First-principles data

crystal  space group  case  measured  theory  remark  result
triclinic Bi2Sb4STe8  P1, no. 1  As_Bi (next to 2 S and 4 Te), site fraction 1/4  -  HSE06+D3(BJ)  -  calculated maximum bandgap in the neighbourhood of the Fermi energy 0.611 eV; calculated HOMO-LUMO energy gap ΔEHL 0.611 eV
ramsdellite TiO2  -  -  TiO2 (phase not stated): band gap = 3.0 eV (298 K)  r2SCAN+rVV10  -  calculated maximum bandgap in the neighbourhood of the Fermi energy 2.986 eV; calculated HOMO-LUMO energy gap ΔEHL 2.986 eV
trigonal Mg2Cd2S3Se  P3m1, no. 156  -  -  HISS  -  calculated maximum bandgap in the neighbourhood of the Fermi energy 2.768 eV; calculated HOMO-LUMO energy gap ΔEHL 2.768 eV
monoclinic In2Al3As2Sb3  Cm, no. 8  Se_As (next to 1 Al and 3 In), site fraction 1/6  -  DFT-HSE06  -  calculated maximum bandgap in the neighbourhood of the Fermi energy 0.567 eV; calculated HOMO-LUMO energy gap ΔEHL 0.000 eV
B-Nb2O5  -  Gd_Nb, site fraction 1/8  undoped Nb2O5 (amorphous): band gap = 3.4 eV  DFT-r2SCAN  -  calculated maximum bandgap in the neighbourhood of the Fermi energy 1.736 eV; calculated HOMO-LUMO energy gap ΔEHL 0.637 eV
C40 CrSi2  -  -  band gap = 0.4 eV (hexagonal C40, quoted from earlier experiments)  DFT-HSE06  -  calculated maximum bandgap in the neighbourhood of the Fermi energy 1.387 eV; calculated HOMO-LUMO energy gap ΔEHL 1.387 eV
stannite-type Cu2ZnGeSe4  -  Re_Ge, site fraction 1/4  undoped Cu2ZnGeSe4 (I-4): band gap = 1.38 eV (powder, diffuse reflectance)  DFT-HSE06  -  calculated maximum bandgap in the neighbourhood of the Fermi energy 0.602 eV; calculated HOMO-LUMO energy gap ΔEHL 0.602 eV; total magnetic moment per cell 1 μ_B; largest atomic spin magnetic moment 0.593 μ_B
TiSiO4  P63mc  neutral Cu interstitial, 36-atom cell  -  mBEEF  -  calculated maximum bandgap in the neighbourhood of the Fermi energy 1.048 eV; calculated HOMO-LUMO energy gap ΔEHL 1.048 eV
Sb6S4Te5  -  2D form  -  DFT-HSE06  -  calculated maximum bandgap in the neighbourhood of the Fermi energy 1.133 eV; calculated HOMO-LUMO energy gap ΔEHL 1.133 eV
tetragonal AgGaS2  -  Nb_Ga, site fraction 1/8  undoped AgGaS2 (I-42d): band gap = 2.7 eV (77 K, photoluminescence excitation)  r2SCAN+D3(BJ)-ATM  -  calculated maximum bandgap in the neighbourhood of the Fermi energy 0.863 eV; calculated HOMO-LUMO energy gap ΔEHL 0.249 eV
PdGeSe3  C2/m  Al substituting for Ge, 1 in 6  -  DFT (LDA)  -  calculated maximum bandgap in the neighbourhood of the Fermi energy 0.550 eV; calculated HOMO-LUMO energy gap ΔEHL 0.000 eV
tetragonal Mg3Cd3Zn2S8 (magnesium cadmium zinc sulfide)  P-4, no. 81  neutral V_Zn (site 2 of 2), calculated in a cell of 32 atoms  -  DFT-PBEsol  doubtful: the moment doesn't fit the electron count, so bands are partly filled on this k-mesh  calculated maximum bandgap in the neighbourhood of the Fermi energy 1.953 eV; calculated HOMO-LUMO energy gap ΔEHL 0.000 eV